Crystal; Space group; Case; experiment; Method; Remark; Result
CdNaP; #186; -; -; DFT-PBE; doubtful: it includes the strain energy of another functional's geometry; formation energy from the elements -0.28 eV atom⁻¹
Pb4ZnSnTe6; P-3m1; -; -; PBE0; -; calculated minimum direct energy gap 1.391 eV
O₆Si₂Ti; #5; -; -; DFT-HSE06; -; calculated minimum direct energy gap 6.141 eV
O₂Ti; #227; +2.4% biaxial strain in the (001) plane; unstrained O2Ti (phase not stated): density = 4.26 g/cm³ (theoretical density); DFT-PBEsol; -; "ρ_calc 1.811 g/cm3; ⟨d_NN⟩ 1.813 Å; shortest bond length from O to its first coordination sphere 1.813 Å; longest O bond length in the first coordination shell 1.813 Å; out-of-plane strain ε_⊥ for the (001) orientation -3.817 %"
B₇GaN₄P₄; #25; -; -; PBE+D3(BJ); -; "lattice parameter a 5.888 Å; lattice constant b 6.598 Å; lattice parameter c 5.122 Å; ρ_calc 2.715 g/cm3; ⟨d_NN⟩ 1.597 Å; shortest bond length from B to its first coordination sphere 1.440 Å"
AlO₄ScZn; #160; -2% biaxial strain in the (0001) plane; -; MACE-MPA-0 (machine-learned potential); -; "E_strained − E_unstrained 8.636 meV per atom; mean in-plane stress σ_∥ (positive = tensile) -6.398 GPa"
Pt2Si; I4/mmm; +1.2% biaxial strain in the (110) plane; -; DFT-PBEsol; -; "electronic DOS in a window of about ±0.2 eV centered on the Fermi energy 0.246 states/eV per atom; Fermi velocity averaged over the Fermi surface 10.68 10⁵ m/s; E_strained − E_unstrained 6.089 meV per atom; mean in-plane stress σ_∥ (positive = tensile) 5.265 GPa"
ordered PbS₀.₇₅Se₀.₂₅; #12; -; -; SevenNet-l3i5 (machine-learned potential); without LO-TO splitting; top zone-centre optical mode 206 cm-1
Co₅Fe₇Ni₂; #10; -1% biaxial strain in the (001) plane; -; EAM (force field); -; atomic volume 11.3 Å³ per atom
MoN₂V; #123; -; -; DFT (LDA); -; magnetic moment per atom 0.00 μ_B/atom
half-Heusler NiSbSc; -; -; band gap = 0.38 eV (Arrhenius fit of resistivity); DFT-r2SCAN; -; calculated band gap 0.36 eV
monoclinic AgO; -; +0.8% biaxial strain in the (001) plane; -; DFT-PBE; without LO-TO splitting; top zone-centre optical mode 521 cm-1